With optB86b-vdW, we obtain for an isolated sheet of ordered In0.5Ga0.5S (biaxially strained in plane by +1%) a calculated minimum direct band gap of 1.886 eV.

With PBEsol, we obtain for AuTe2Cl (Cmcm) (at 0.5 GPa) a volume per atom of 25.9 Å³ per atom. Experiment gives AuTe2Cl (Cmcm) at ambient pressure a volume of 26.16 Å³/atom (diffraction).

With PBEsol, we obtain for rhombohedral barium hypomanganate (Ba3Mn2O8) (R-3m) (uniaxial strain ε = +1% along [0001]) a magnetic moment of 0.31 μB per atom.

With PBE+D3(BJ), we obtain for 1T-SnSe2 (P-3m1) (at 8 GPa) a lattice parameter a of 3.744 Å, a c lattice constant of 5.417 Å, a crystal density of 6.986 g cm⁻³, a mean nearest-neighbor separation of 2.680 Å, a smallest first-neighbour distance of selenium of 2.680 Å and a maximum first-shell Se–neighbour separation r_max of 2.680 Å. As measured, SnSe2 (P-3m1) at ambient pressure has a = 3.81, c = 6.14 Å (single crystal). As measured, SnSe2 (trigonal, P-3m1) at ambient pressure has a density of 6.01 g/cm³.

Calculations on orthorhombic zinc metasilicate (ZnSiO3) (Ibam) with PBEsol yield a hole effective mass m_h* harmonically averaged over directions of 1.633 m₀.

With PET-OMAD-S (machine-learned potential), we obtain for NbC (P63/mmc) a ΔE relative to the B1 phase of 57.95 meV/atom.

With PBEsol, we obtain for tetragonal ZrMg (P4/mmm) (in the unit cell of PdMg) a lowest zone-center optical phonon frequency (negative if imaginary) of 373.1 1/cm.

With LDA, we obtain for tetragonal NaBrF (I4/mmm) (pressurized to 1.5 GPa) an average electron effective mass of 0.57 m₀.